Q: What does HSEsol give for the point defect Vac_S^× (site 2 of 4) in monoclinic WSSe [Pm, No. 6] (24 atoms/cell)?
A: The calculated largest spacing between adjacent energy levels near the Fermi level is 1.079 eV and the calculated occupied-unoccupied gap is 1.079 eV.
Measurements on WSSe (P3m1) find an optical gap of 1.89 eV (film, 1 layer, 4 K, reflectance contrast and photoluminescence).

Task: estimate the r²SCAN result for the point defect Vac_Rh^× in orthorhombic intermetallic RuRhAl12 [Amm2, No. 38] (56 atoms/cell).
Answer: average displacement of first-nearest-neighbor atoms away from the defect site -0.062 Å and largest atomic shift in the host crystal 0.357 Å

Q: What does PBEsol give for trigonal InAlB4N6 [P3m1, No. 156]?
A: The enthalpy of formation is -0.59 eV/atom.

Q: What does PBEsol give for the point defect Hg_In (14-fold site) in tetragonal intermetallic LaY2In3 [P4/mmm, No. 123] (on 1 of 12 sublattice sites)?
A: The electronic DOS in a window of about ±0.4 eV centered on the Fermi energy is 0.652 states/eV per atom.

Q: What does HSE06 give for the (101) surface of Y3Ag2In [P4/mmm] (13.7 Å film) (remark: doubtful: it includes the strain energy of another functional's geometry)?
A: The surface energy γ is 1.18 J/m2.

Q: What does PBEsol give for orthorhombic intermetallic Ni6AuIn3Sn2 [Pmm2, No. 25]?
A: The electronic DOS in a window of about ±0.4 eV centered on the Fermi energy is 0.628 states/eV per atom.

Q: What does PBEsol give for Ca4Rh4SnSi2GeN4 [Pm]?
A: The enthalpy of formation is -0.85 eV/atom.

Q: What does PBEsol give for tetragonal intermetallic CaPtCuGa2 [I-4m2, No. 119]?
A: The mean atomic volume is 17.8 Å³ per atom.

Task: estimate the HISS result for the (100) monoclinic scandium selenide Sc2Se3 surface [P2_1/m, No. 11] (t_film = 13.0 Å).
Answer: E_vac − E_VBM 7.40 eV

Q: What does r²SCAN give for SrAgTeF [P4/nmm]?
A: The lattice constant a is 4.333 Å and the cell length c is 9.688 Å.
In experiments on it, a = 4.34 Å.

Q: What does HISS give for orthorhombic zirconium zinc nitride Zr3ZnN [Cmcm, No. 63]?
A: The electronic DOS in a window of about ±0.4 eV centered on the Fermi energy is 0.484 states/eV per atom.

Task: estimate the PBEsol result for tetragonal uranium iron silicide UFe2Si2 [I4/mmm, No. 139].
Answer: enthalpy of formation -0.55 eV/atom